CdSn$_{27}$O$_{42}$ (space group R3) by rev-vdW-DF2 → calculated band gap 2.0 eV
BiScSe (space group P4/nmm) by r²SCAN+rVV10 → magnetization M 0.0 Bohr magnetons per atom
bismuth vanadate (BiVO$_4$) (space group P2$_1$/m) by HSE → calculated minimum direct band gap 4.17 eV
AlCrO$_3$ (space group R$\bar{3}$), (0001) facet by r²SCAN → surface energy 1.8 J m-2
Mn$_3$Al$_3$O$_8$ (space group C2/m) by HSE → magnetization M 0.0 Bohr magnetons per atom
PdTe2 (space group P-3m1), no spin by r²SCAN+rVV10 → average volume per atom 25 Å³ per atom [observed: PdTe2 (P-3m1): volume 23.90 Å³/atom (113 K, diffraction)]
BaSe$_3$S$_4$ (space group P3) by r²SCAN+rVV10 → average volume per atom 28 Å³ per atom
Ti$_2$BN (space group Cmcm) by r²SCAN → K$_0$ 241 GPa